Simulation summary

According to r²SCAN, orthorhombic MoReS<sub>2</sub>Te<sub>2</sub> (Imm2, #44) has a cell parameter a of 7.026 angstrom, a b lattice parameter of 7.350 angstrom and a c-axis lattice parameter of 10.31 angstrom.
At the MACE-MPA-0+D3(BJ) (machine-learned potential) level, a (11-20) slab of rhombohedral gallium aluminum arsenide (Ga<sub>3</sub>Al<sub>2</sub>As<sub>5</sub>) (R3m, #160) (4.1 Å thick layer) shows a surface formation energy of 0.81 J/m^2.
At the PBEsol level, Zn on the Al site in trigonal gallium aluminum nitride (GaAlN<sub>2</sub>) (P3m1, #156) (11.1% Zn-doped) shows a cell parameter a of 3.154 angstrom, a c-axis lattice parameter of 5.106 angstrom, an avg. dopant–NN distance (4 neighbors) of 2.011 angstrom and a change in cell volume per atom of 0.703 %.
According to r²SCAN, a neutral O monovacancy (next to 4 Mg and 2 Zn) in monoclinic magnesium zinc oxide (Mg<sub>4</sub>ZnO<sub>5</sub>) (C2/m, #12) (pure-element reservoirs, 30-atom supercell) has a defect formation enthalpy ΔH<sub>f</sub> of 6.11 eV.
At the SevenNet-l3i5 (machine-learned potential) level, hexagonal scandium zirconium aluminum nitride (ScZr<sub>4</sub>AlN<sub>2</sub>) (P-6m2, #187) shows a volume per atom of 17.2 Å^3/atom.
According to HSE06, a neutral Hg-on-Se antisite in Cd2HgS2Se (P3m1) (under +1.6% of biaxial strain in the (0001) plane (on the ordered crystal's own axes), 24-atom cell) has a calculated widest band gap in the vicinity of the Fermi level of 1.333 eV and a calculated gap between the highest occupied and lowest unoccupied levels of 0.063 eV.
According to PBEsol, a (11-20) slab of trigonal scandium gallium aluminum nitride (ScGaAlN<sub>3</sub>) (P3m1, #156) (7.6 Å thick layer) has a CBM depth below vacuum of 3.36 eV.
At the r²SCAN level, rhombohedral Ba<sub>3</sub>Al<sub>3</sub>SiGe<sub>2</sub> (R32, #155) shows a D<sub>calc</sub> of 4.359 g cm⁻³, a mean distance to the closest neighbouring atom of 2.860 angstrom, a cell parameter a of 7.507 angstrom, a c-axis lattice parameter of 15.61 angstrom, a mean bond length at the Ge site for 3-fold coordination of 2.514 angstrom and a mean bond length at the Si site for 3-fold coordination of 2.479 angstrom.
According to HSE06, a (110) slab of tetragonal scandium aluminum nitride (ScAlN<sub>2</sub>) (P4/mmm, #123) (8.5 Å thick layer) has a calculated minimum vertical band gap of 2.551 eV.
According to r²SCAN, a neutral O vacancy (site 3 of 4) in Si3GeO8 (C2) (48-atom cell, from the pure elements) (remark: doubtful: it includes the strain energy of another functional's geometry) has a defect formation enthalpy ΔH<sub>f</sub> of 5.56 eV.
At the PBE level, a neutral Cu vacancy in delafossite CuScO2 (R-3m) (28-atom cell) (remark: doubtful) shows a total magnetic moment per cell of 0.001 Bohr magnetons and a highest spin moment of any atom of 0.000 Bohr magnetons.
At the PBE+D3 level, β-strontium disilicide (I4<sub>1</sub>/amd, #141) (remark: doubtful: it includes the strain energy of another functional's geometry) shows an E<sub>form</sub> of -0.39 eV atom⁻¹. In experiments on it, the formation enthalpy is -120.9 kJ/mol (298 K, Knudsen effusion mass spectrometry and weight loss).
According to PET-MAD-S 1.6 (machine-learned potential), cubic Hg<sub>4</sub>Se<sub>3</sub>S (P-43m, #215) has a volume per atom of 28.9 Å^3/atom.
According to PBEsol+D3(BJ), a (100) slab of orthorhombic potassium copper sulfide (KCuS<sub>2</sub>) (Cmcm, #63) (5.4 Å thick layer) has an IP of 4.34 eV.
At the PBE level, Li on the Zn site (site 2 of 5) in rhombohedral Zn<sub>5</sub>S<sub>4</sub>Se (R3m, #160) (20% Li-doped) (remark: doubtful) shows a total magnetic moment per cell of 0.102 Bohr magnetons and a highest spin moment of any atom of 0.071 Bohr magnetons.
At the r2SCAN+rVV10 level, the neutral H interstitial in trigonal FeI<sub>2</sub> (iron(II) iodide) (P-3m1, #164) (24 atoms per supercell) shows a N(E) within ~0.4 eV of E<sub>F</sub> of 0.255 states/eV per atom, a spin polarization near the Fermi level of -8.74 %, a total magnetic moment per cell of 0.672 Bohr magnetons and a highest spin moment of any atom of 3.482 Bohr magnetons.